Computed values

At the PET-MAD-S 1.6 (machine-learned potential) level, Ca₃Au₂Zn₂Sb₄ in No. 164 (+2.4% biaxial strain in the (0001) plane) shows a volume per atom of 26.7 Å^3/atom.
According to BLYP, Au₂Ga in No. 225 has a volume per atom of 21.1 Å^3/atom. In experiments on Au2Ga (Cmc21), the volume is 16.81 Å³/atom (diffraction).
According to PBEsol, TaGe₂ in No. 12 has a volume per atom of 17.3 Å^3/atom. In the lab, TaGe2 (P6222) shows a volume of 15.79 Å³/atom (diffraction).
According to PBEsol, MoP₂ in No. 36 (-0.8% biaxial strain in the (001) plane) has a volume per atom of 14.2 Å^3/atom.
According to r2SCAN, Hf₂AgAs₄ in No. 115 has a volume per atom of 19.6 Å^3/atom.
According to SevenNet-0 (machine-learned potential), MnFeNi₄Ga₂ in No. 123 has a volume per atom of 12.0 Å^3/atom.
According to r2SCAN, Cs₅AuO₂S in No. 123 has a volume per atom of 37.0 Å^3/atom.
At the SevenNet-l3i5 (machine-learned potential) level, CdTiTeO6 in P-31m shows a volume per atom of 13.8 Å^3/atom.
At the PBEsol level, Ba₂Y₂O₅ in No. 12 shows a volume per atom of 16.9 Å^3/atom.
At the PET-OMAD-S (machine-learned potential) level, V4TiC5 in R-3m (-1% biaxial strain in the (0001) plane) shows a volume per atom of 8.8 Å^3/atom.
At the PET-OMat-S (machine-learned potential) level, MnFe₂In in No. 123 shows a volume per atom of 14.2 Å^3/atom.
According to HSE06, LaB₆ in No. 221 has a volume per atom of 10.1 Å^3/atom. When it is measured, the volume is 10.26 Å³/atom (diffraction).
According to HSE06+D3, C5H5NO in P41212 (at 4 GPa) has a volume per atom of 7.7 Å^3/atom. Experiment gives C5H5NO (P41212) at ambient pressure a volume of 9.12 Å³/atom (295 K, diffraction).
At the r2SCAN level, BaBi₂Sc₂Se₇ in No. 155 shows a volume per atom of 41.7 Å^3/atom.
According to HSE06, Sr₅PbSe₆ in No. 162 has a volume per atom of 31.0 Å^3/atom.
According to r2SCAN, Ag₂CdGeS₂Se₂ in No. 42 has a volume per atom of 24.7 Å^3/atom.
At the PBEsol level, BeCdZnSe₃ in No. 44 shows a volume per atom of 22.2 Å^3/atom.
According to PET-OMAD-S (machine-learned potential), Cd₂HgSe₃ in No. 156 has a volume per atom of 28.4 Å^3/atom.
According to HSE06, cubic SrSnO₃ (+3% biaxial strain in the (111) plane) has a volume per atom of 13.9 Å^3/atom. Experimentally, unstrained SrSnO3 (Pnma) has a volume of 13.13 Å³/atom (diffraction).
According to PBEsol, FeCo2In in P4/mmm has a volume per atom of 12.8 Å^3/atom. In the lab, FeCo2In (Fm-3m) shows a volume of 11.67 Å³/atom (diffraction).
According to LDA, C₉H₆FNO₃S in No. 2 has a volume per atom of 9.6 Å^3/atom. When C9H6FNO3S (P-1) is measured, the volume is 11.53 Å³/atom (298 K, diffraction).
According to PBEsol, LiFeHfZrO₆ in No. 146 has a volume per atom of 11.3 Å^3/atom.
At the r2SCAN level, Rb6OSe2 in P-3m1 shows a volume per atom of 33.1 Å^3/atom.
At the PBEsol level, Tl₂MgBr₂Cl₂ in No. 139 shows a volume per atom of 28.3 Å^3/atom.